## TiAu4Al3 (space group P4/mmm)
r2SCAN meta-GGA results
cell volume per atom: 16.3 A^3/atom

## LaNi2P2 (space group I4/mmm), at 7.5 GPa
r2SCAN meta-GGA results
cell volume per atom: 14.6 A^3/atom
experimental value: LaNi2P2 (I4/mmm) at ambient pressure: volume 15.47 Å³/atom (diffraction)

## HfTi2C (space group Cmmm)
DFT (PBEsol) results
cell volume per atom: 15.2 A^3/atom

## HgV2O6 (space group Amm2)
DFT (PBEsol) results
cell volume per atom: 17.7 A^3/atom
experimental value: HgV2O6 (Pbca): volume 11.69 Å³/atom (293 K, diffraction)